Simulation summary

Q: What does PBE give for CsH$_{2}$AsO$_{4}$ (P2$_{1}$/m)?
A: The E$_{form}$ is -1.37 eV per atom.

Task: estimate the PBE result for Cr$_{3}$Ho$_{3}$GeSi$_{5}$ (Imm2).
Answer: E$_{form}$ -0.47 eV per atom

Q: What does PBEsol give for LuYO$_{3}$ (P2$_{1}$/m)?
A: The E$_{form}$ is -3.71 eV per atom.

Q: What does optB88-vdW give for Ni$_{3}$RuGe$_{2}$Si$_{2}$ (Pm) (remark: doubtful: it includes the strain energy of another functional's geometry)?
A: The E$_{form}$ is -0.35 eV per atom.

Task: estimate the PBEsol result for Zn$_{4}$Mg$_{3}$O$_{7}$ (R3m) (R3m-ordered, unlike-pair fraction 29%).
Answer: E$_{form}$ -2.00 eV per atom

Task: estimate the PBE result for ordered In$_{0.25}$Ga$_{0.5}$Al$_{0.25}$Sb (Pm).
Answer: E$_{form}$ -0.14 eV per atom

Task: estimate the r2SCAN result for Ti$_{2}$MoHfO$_{8}$ (Pmmm).
Answer: E$_{form}$ -3.11 eV per atom

Task: estimate the LDA result for CrZn3As2Cl2 (Cmm2) (remark: doubtful: it includes the strain energy of another functional's geometry).
Answer: E$_{form}$ -0.27 eV per atom

Q: What does vdW-DF-cx give for MoSnSe$_{3}$Te (P3m1)?
A: The E$_{form}$ is -0.32 eV per atom.

Q: What does PW91 give for Mg$_{6}$S$_{3}$SeTe$_{2}$ (P3m1) (remark: doubtful: it includes the strain energy of another functional's geometry)?
A: The E$_{form}$ is -1.22 eV per atom.

Q: What does PBE give for HfTiO4 (R-3m)?
A: The E$_{form}$ is -3.10 eV per atom.
When HfTiO4 (orthorhombic alpha-PbO2 type, disordered, Pbcn) is measured, the formation enthalpy is -2034 kJ/mol (powder, 298 K, oxide-melt solution calorimetry with tabulated oxide enthalpies).

Task: estimate the PBE result for NaBaSnBiO6 (F-43m).
Answer: E$_{form}$ -1.56 eV per atom

Task: estimate the PET-OMAD-S (machine-learned potential) result for SnReS2Se2 (P3m1) (remark: doubtful: it includes the strain energy of another functional's geometry).
Answer: E$_{form}$ -0.11 eV per atom

Task: estimate the PET-OMat-S (machine-learned potential) result for GeBi$_{2}$Sb$_{2}$Se$_{7}$ (P3m1) (remark: doubtful: it includes the strain energy of another functional's geometry).
Answer: E$_{form}$ -0.29 eV per atom

Task: estimate the PET-MAD-S 1.6 (machine-learned potential) result for ordered In$_{0.5}$Ga$_{0.5}$P$_{0.75}$Sb$_{0.25}$ (Pm).
Answer: E$_{form}$ -0.29 eV per atom

Task: estimate the PBE result for Cr$_{7}$HfLu (R$\bar{3}$m).
Answer: E$_{form}$ 0.19 eV per atom